SrCaFeN₂ (space group C2/m) / PET-OMat-S (machine-learned potential) (remark: not the ground state; without LO-TO splitting) / highest-frequency Γ mode without LO–TO splitting: 642 cm⁻¹
Mn2Ni4SiGe (space group P4/mmm) / GGA-PBEsol (remark: without LO-TO splitting) / highest-frequency Γ mode without LO–TO splitting: 330 cm⁻¹
Mo₂SSe₃ (space group P3m1), biaxially strained by -3% in the (0001) plane / PET-OMat-S+D3(BJ) (machine-learned potential) (remark: without LO-TO splitting) / highest-frequency Γ mode without LO–TO splitting: 446 cm⁻¹
C₈H₇BrO₂Ru (space group P-1), at 4 gigapascals / rVV10 (remark: without LO-TO splitting) / highest-frequency Γ mode without LO–TO splitting: 3241 cm⁻¹
Ba₃IrO₆ (space group Fm-3m) / MACE-MPA-0 (machine-learned potential) (remark: without LO-TO splitting) / highest-frequency Γ mode without LO–TO splitting: 725 cm⁻¹
Co₂RhAl (space group P4/mmm) / HSE (remark: without LO-TO splitting) / highest-frequency Γ mode without LO–TO splitting: 311 cm⁻¹
Hf₃Sc₃CoSb₂ (space group P-62m) / PET-OMat-S (machine-learned potential) (remark: without LO-TO splitting) / highest-frequency Γ mode without LO–TO splitting: 220 cm⁻¹
SrPdNiSi₅ (space group Imm2) / PET-OMat-S (machine-learned potential) (remark: without LO-TO splitting) / highest-frequency Γ mode without LO–TO splitting: 473 cm⁻¹
BaSrScFeO₆ (space group F-43m) / MACE-MPA-0 (machine-learned potential) (remark: without LO-TO splitting) / highest-frequency Γ mode without LO–TO splitting: 565 cm⁻¹
Nb₂VW (space group P4/mmm) / HSE (remark: without LO-TO splitting) / highest-frequency Γ mode without LO–TO splitting: 261 cm⁻¹
TaPd₂Ni (space group I4/mmm) / r²SCAN (remark: without LO-TO splitting) / highest-frequency Γ mode without LO–TO splitting: 240 cm⁻¹
tetragonal thallium monoselenide (space group I4/mcm) / r²SCAN (remark: without LO-TO splitting) / highest-frequency Γ mode without LO–TO splitting: 194 cm⁻¹
Cd3Sn2S3Te2 (space group R3m) / PET-OMAD-S (machine-learned potential) (remark: without LO-TO splitting) / highest-frequency Γ mode without LO–TO splitting: 226 cm⁻¹
C₂Cl₄N₃P (space group Cmcm) / DFT-LDA (remark: without LO-TO splitting) / highest-frequency Γ mode without LO–TO splitting: 1561 cm⁻¹
hafnium silicate (HfSiO₄) (space group Cmmm), cell parameters taken from TiSiO₄ / GGA-PBEsol (remark: without LO-TO splitting) / highest-frequency Γ mode without LO–TO splitting: 982 cm⁻¹; vs measured: unstrained HfSiO4 (I41/amd): highest zone-centre phonon 1022 cm⁻¹ (powder, Raman spectroscopy)
Be₂Sn₂P₃Sb (space group C2) / PET-OMAD-S (machine-learned potential) (remark: without LO-TO splitting) / highest-frequency Γ mode without LO–TO splitting: 580 cm⁻¹